crystal	symmetry	case	method	remark	total magnetic moment per atom [μB/atom]	experimental value
U$_2$Pd$_2$In	P4/mbm	-	SOGGA	-	0.83	-
K$_2$RhF$_6$ (potassium hexafluororhodate(IV))	P$\bar{3}$m1	-	r2SCAN	-	0.11	-
CeIrGe3	I4mm	(100) surface, 4.4 Å film	PBEsol+SOC	-	0.04	-
EuAuAs	P6$_3$/mmc	-	r2SCAN	-	2.33	saturation moment per atom 2.267 μB (in a saturating field, along c, 2 K, magnetisation isotherm)
GdRuO$_4$	P2$_1$/c	(001) surface, 3.6 Å thick	PBEsol+SOC	not the ground state	1.32	-
Rh2Ni3	R-3m	(0001) surface, 10.3 Å film	PBEsol	-	0.73	-
HfZrVS$_6$	R3	nanosheet, thickness 1 layer	rMS-RPBEl	-	0.11	-
HfFePtAl	F$\bar{4}$3m	-	mBEEF	-	0.25	-
VWSn	I4/mmm	(110) surface, 4.5 Å thick	HSE06	-	0.66	-
Rh$_2$CoSn	I4/mmm	-	PBEsol	-	0.55	saturation moment per atom 0.61 μB
rock-salt plutonium monoantimonide	-	(001) surface, 9.2 Å thick	PBEsol+SOC	-	2.34	-
HfTi$_2$VO$_8$	-	slab cut parallel to the (001) plane, slab thickness of about 10 Å, indexed in the ordered cell, O atoms nearest the surface replaced with Se	PBEsol	-	0.12	-
Mn2AlSi	P4/mmm	(110) surface, 8.1 Å film	HISS	-	1.74	-
MnBiO$_4$	Cmmm	(010) surface, 10.1 Å thick	PBEsol	-	0.44	-
L12 TmAl$_3$	-	(111) surface, 4.8 Å thick	PBEsol	doubtful	0.28	-
GdOCl (gadolinium oxychloride)	P4/nmm	-	PBEsol	-	2.33	-